Computed values

When orthorhombic Co1 Ni2 P1 Zr1 (space group No. 25) (spin polarisation off) is calculated with r2SCAN+rVV10, the theoretical density is 7.77 g/cm3, the cohesive energy Ec is 5.48 eV per atom and the total density of states (TDOS) at EF is 1.225 per eV per atom.

We ran DFT-r2SCAN on cubic Ba1 I2(211) (space group No. 225) and found that its E_surf is 0.22 J m-2.

When trigonal O4 Si1 Ta1 (space group No. 143) is calculated with DFT-r2SCAN, the V/N is 14.1 Å³/atom.

When monoclinic Ba2 P4 Si1 Ti1 (space group No. 5) is calculated with DFT-r2SCAN, the heat of formation is -1.03 eV per atom.

We ran r2SCAN+rVV10 on orthorhombic Ag1 Nd1 Ra1 Te3 (space group No. 63) and found that its theoretical density is 6.95 g/cm3.

We ran DFT-r2SCAN on orthorhombic B1 O3 Y1 (space group No. 62) and found that its heat of formation is -3.33 eV per atom.

We ran r2SCAN+rVV10 on MnS (space group P-3m1) and found that its K0 is 68 GPa. Experiment gives MnS (alabandite, Fm-3m) a bulk modulus of 72 GPa (powder, isothermal, static compression).

We ran r2SCAN+rVV10 on cubic Sb4 Ta3 (space group No. 220) and found that its net magnetization is 0.00 Bohr magnetons per atom.

When zinc-blende MgSe is calculated with diffusion Monte Carlo on cohesion (with LDA's fixed nodes), the atomisation energy per atom calculated with diffusion QMC is 3.55 eV per atom. Experimentally, MgSe (phase not stated) has a cohesive energy of 662 kJ/mol (heats of formation).

When Sb2O3 (space group P212121) is calculated with DFT-r2SCAN, the K0 is 15 GPa. Measurements on Sb2O3 (Pccn) find a bulk modulus of 27 GPa (powder, high-pressure X-ray diffraction).

We ran DFT-r2SCAN on Cu2TaO4 (space group P21/c) and found that its max. atomic moment is 0.63 μ_B, its saturation magnetization is 0.00 T and its energy of the lowest non-ferromagnetic order relative to the ferromagnetic state is -14 meV per magnetic atom.

We ran r2SCAN+U on monoclinic Mn2 Mo1 O6 (space group No. 15) and found that its theoretical density is 4.54 g/cm3 and its energy above the convex hull of competing phases is 76 meV atom⁻¹.

When monoclinic Hf1 Sb1 Se6 Si1 (space group No. 14) (spin polarisation off) is calculated with r2SCAN+rVV10, the calculated energy gap is 0.00 eV.

We ran r2SCAN+rVV10 on orthorhombic Mo5 P3 (space group No. 25) and found that its heat of formation is -0.53 eV per atom.

When rutile NbO2 is calculated with DFT-r2SCAN, the V/N is 11.8 Å³/atom. Experiment gives NbO2 (I41/a) a volume of 11.72 Å³/atom (diffraction).

When tetragonal Co1 Cu1 Pb9 Pd8 Zr9 (space group No. 119) is calculated with DFT-r2SCAN (remark: the magnetic order is undecided), the energy of the lowest non-ferromagnetic order relative to the ferromagnetic state is 0.0 meV per magnetic atom.

We ran r2SCAN+rVV10 on triclinic Cs12 Pb5 S4 Sn3 Ti1(01-1) (space group No. 1) (remark: may be polar) and found that its E_surf is 0.26 J m-2.

When monoclinic Ge1 Mn2 O5 (space group No. 15) is calculated with a test of r2SCAN+U's magnetic order (no splitting calculated) (remark: not an altermagnet), the average altermagnetic spin splitting (HSE06) is 0.000 eV.

When rhombohedral Al3 Cr1 O6 (space group No. 148) is calculated with derived from the RPA on the spins' coupling (on r2SCAN+U's orbitals), the EFM − E_AFM for the lowest antiparallel configuration (RPA) is 89 meV per magnetic atom.

We ran r2SCAN+U on Li9Fe6Cr(PO4)8 (space group Pm) and found that its shear modulus G is 53 GPa and its E-modulus is 134 GPa.

When quartz-type BPO4 (space group P3121) is calculated with GW (G0W0@r2SCAN), the calculated energy gap is 11.04 eV.

When tetragonal Mn2 Pr1 Si2 (space group No. 139) is calculated with DFT-r2SCAN, the V/N is 18.0 Å³/atom. As measured, it has a volume of 17.05 Å³/atom (diffraction).

We ran DFT-r2SCAN on pyrochlore Mn2Sc2O7 and found that its V/N is 10.0 Å³/atom.

We ran DFT-r2SCAN on Ta7B2 (space group Pmmm) and found that its energy above the convex hull of competing phases is 27 meV atom⁻¹, its cohesive energy Ec is 7.95 eV per atom and its total density of states (TDOS) at EF is 0.76 per eV per atom.